First-principles data

Na2BaSnO4 [I-42m] by MACE-MPA-0+D3(BJ) (machine-learned potential) => cell volume per atom 16.2 Å^3/atom
ZrNH [F-43m] by B1WC => cell volume per atom 10.2 Å^3/atom
W2MnCr3 [Amm2] by r²SCAN => cell volume per atom 12.8 Å^3/atom
YCuSe2 [C2/m] by MACE-MPA-0 (machine-learned potential) => cell volume per atom 23.7 Å^3/atom
RhAsS [Pmn21] by GGA-PBEsol => cell volume per atom 16.4 Å^3/atom
LaNiSb2 [P4/nmm] by HSE => cell volume per atom 24.3 Å^3/atom
Se [P3121] by r2SCAN+D3(BJ) => cell volume per atom 27.0 Å^3/atom [experiment: volume 27.26 Å³/atom (diffraction)]
Ba2ZnCd3O6 [C2] by GGA-PBEsol => cell volume per atom 15.1 Å^3/atom
Ge5SSe2Te2 [R3m] by vdW-DF2 => cell volume per atom 29.7 Å^3/atom
ZrTi2Pd3Si3 [P3m1] by PET-OMat-S (machine-learned potential) => cell volume per atom 17.5 Å^3/atom
RhCoP [P4/nmm] by PET-OMat-S (machine-learned potential) => cell volume per atom 12.0 Å^3/atom
Hf3TiN3 [R3m] by SevenNet-0 (machine-learned potential) => cell volume per atom 12.7 Å^3/atom
TiMo3 [P4/mmm] by GGA-PBEsol => cell volume per atom 15.2 Å^3/atom
Lu3GaO6 [Cmc21], at 12 GPa by GGA-PBEsol => cell volume per atom 11.6 Å^3/atom
La2AgIn3 [Cm] by SG4 => cell volume per atom 26.3 Å^3/atom
Ca2SeH2 [P-3m1] by DFT-LDA => cell volume per atom 17.4 Å^3/atom
CsMg4Bi3 [P4/mmm] by vdW-DF3-opt1 => cell volume per atom 32.8 Å^3/atom
BaPb2SnTe4 [P2/m] by SevenNet-l3i5 (machine-learned potential) => cell volume per atom 37.1 Å^3/atom
GaInAsSb [P3m1] by GGA-PBEsol => cell volume per atom 28.4 Å^3/atom
ZrRuPdSi2 [I-4m2] by r2SCAN-L => cell volume per atom 15.6 Å^3/atom
MgIn2ZrN4 [I-42m] by DFT-LDA => cell volume per atom 14.6 Å^3/atom
CsZn4P3 [P4/mmm], +2.4% uniaxial strain along [001] by PBEsol+D3(BJ) => cell volume per atom 19.8 Å^3/atom [experiment: unstrained CsZn4P3 (P4/mmm): volume 21.56 Å³/atom (200 K, diffraction)]
Nb4CN3 [Pmm2] by mBEEF => cell volume per atom 10.8 Å^3/atom
InAlSb2 [C222] by r²SCAN => cell volume per atom 25.6 Å^3/atom